DFT results

Calculations on Ti2CN (space group #166) with r2SCAN meta-GGA (remark: doubtful: it includes the strain energy of another functional's geometry) yield an energy of formation of -1.51 eV/atom.

Calculations on hexagonal CsCdBr3 with PET-MAD-S 1.6 (machine-learned potential) yield an energy of formation of -1.62 eV/atom. In the lab, CsCdBr3 (P63/mmc) shows a formation enthalpy of -743 kJ/mol (powder, 298.1 K, solution calorimetry).

Calculations on Nb3Al8 (space group #12) with GGA-PBEsol (remark: doubtful: it includes the strain energy of another functional's geometry) yield an energy of formation of -0.35 eV/atom.

With GGA-PBE, we obtain for SnGeO4 (space group Cmmm) (remark: doubtful: it includes the strain energy of another functional's geometry) an energy of formation of -1.51 eV/atom.

Calculations on zinc blende GaSb (space group #216) with r²SCAN+D3(BJ) (remark: doubtful: it includes the strain energy of another functional's geometry) yield an energy of formation of -0.22 eV/atom. Experiment gives GaSb (F-43m) a formation enthalpy of -41.8 kJ/mol (298 K).

Calculations on CaTiO2Te (space group P3m1) with r2SCAN meta-GGA (remark: doubtful: it includes the strain energy of another functional's geometry) yield an energy of formation of -2.48 eV/atom.

Calculations on V2RuCoSi2 (space group #31) with MACE-MPA-0 (machine-learned potential) yield an energy of formation of -0.53 eV/atom.

With GGA-PBEsol, we obtain for HfSnO4 (space group Cmmm) an energy of formation of -2.70 eV/atom.

Calculations on La4S5O (space group #8) with PBE+D3(BJ) (remark: doubtful: it includes the strain energy of another functional's geometry) yield an energy of formation of -2.48 eV/atom.

With GGA-PBEsol, we obtain for Cd6S5Te (space group #156) an energy of formation of -0.57 eV/atom.

With optB86b-vdW, we obtain for TiTa (space group Cmmm) (remark: doubtful: it includes the strain energy of another functional's geometry) an energy of formation of 0.06 eV/atom.

Calculations on a sheet of FeOCl (space group #59) (1 layer) with r2SCAN meta-GGA (remark: not the ground state; doubtful: it includes the strain energy of another functional's geometry) yield an energy of formation of -1.33 eV/atom.

Calculations on CsScW2O8 (space group #164) with GGA-PBE yield an energy of formation of -2.56 eV/atom.

With MACE-MPA-0 (machine-learned potential), we obtain for MnZn (space group Pm-3m) an energy of formation of 0.04 eV/atom.

Calculations on SnSiO4 (space group #20) with DFT-LDA (remark: doubtful: it includes the strain energy of another functional's geometry) yield an energy of formation of -2.35 eV/atom.

Calculations on PdPtSiGe (space group #26) with GGA-PBEsol yield an energy of formation of -0.59 eV/atom.

With GGA-PBEsol, we obtain for Li2Ag2Cl3Br (space group #160) an energy of formation of -1.10 eV/atom.

Calculations on InGaAlAs3 (space group #44) with PET-OMat-S (machine-learned potential) yield an energy of formation of -0.33 eV/atom.

With GGA-PBEsol, we obtain for PdTeSe (space group #198) an energy of formation of -0.32 eV/atom.

Calculations on a sheet of BiSbSe3 (space group #160) (1 layer) with PET-OMAD-S+D3(BJ) (machine-learned potential) yield an energy of formation of -0.20 eV/atom.

With vdW-DF-cx, we obtain for Ga3SeS2 (space group #12) (remark: doubtful: it includes the strain energy of another functional's geometry) an energy of formation of -0.69 eV/atom.

With SevenNet-0 (machine-learned potential), we obtain for Na4Ta3SbO12 (space group #2) an energy of formation of -2.42 eV/atom.

Calculations on a sheet of InGaSSe (space group #160) (1 layer) with PET-OMat-S+D3(BJ) (machine-learned potential) yield an energy of formation of -0.51 eV/atom.

Calculations on Ge3Sn2SiN8 (space group Pm) with PET-MAD-S 1.6 (machine-learned potential) yield an energy of formation of -0.16 eV/atom.